{"formula": "In3Ga3S2Se4", "sg": "#8", "case": "atomically thin sheet, 1L", "xc": "r2SCAN+D3(BJ)", "electron affinity [eV]": 4.11}
{"formula": "Ag3LiCd2", "sg": "#164", "xc": "GGA-PBEsol", "density of states within about 0.4 eV of the Fermi level [states/eV per atom]": 0.282, "highest zone-centre vibration of the computed cell [cm⁻¹]": 304.2, "Drude plasma energy (mean over directions) [eV]": 8.074, "Drude plasma energy (in the basal plane) [eV]": 8.003, "Drude plasma energy (along c) [eV]": 8.213, "resistivity times mean free path, ρλ (mean over directions) [10⁻¹⁶ Ω m²]": 9.501}
{"formula": "chalcopyrite ZnSnAs2", "sg": "I-42d", "case": "(110) surface, 10.3 Å film", "xc": "optB88-vdW", "calculated band gap [eV]": 0.36, "expt.": "bulk ZnSnAs2 (I-42d): band gap 0.7 eV (polycrystal, thermal gap from Arrhenius slope of high-temperature conductivity)"}
{"formula": "ordered PtS0.5Se1.5", "sg": "#8", "case": "atomically thin sheet, 1L", "xc": "LDA", "calculated smallest direct gap [eV]": 1.547}